DFT results

WC run on indium monobismuthide [P4/nmm] finished: bulk elastic modulus = 40 GPa
PET-OMat-S (machine-learned potential) run on ordered Si₀.₅Ge₀.₅ [R-3m], +1% [11-20] uniaxial strain (remark: without LO-TO splitting) finished: top zone-centre optical mode = 458 1/cm; vs experimental value: Si0.5Ge0.5 (diamond-type random alloy, Fd-3m): highest zone-centre phonon 490 cm⁻¹ (film, 300 K, Raman scattering)
PBE run on Zr₂SrBaO₆ [P4/mmm], +2.4% [001] uniaxial strain finished: calculated band gap = 3.1 eV
WC run on Cs2IBr [Fm-3m] (remark: without LO-TO splitting) finished: top zone-centre optical mode = 75 1/cm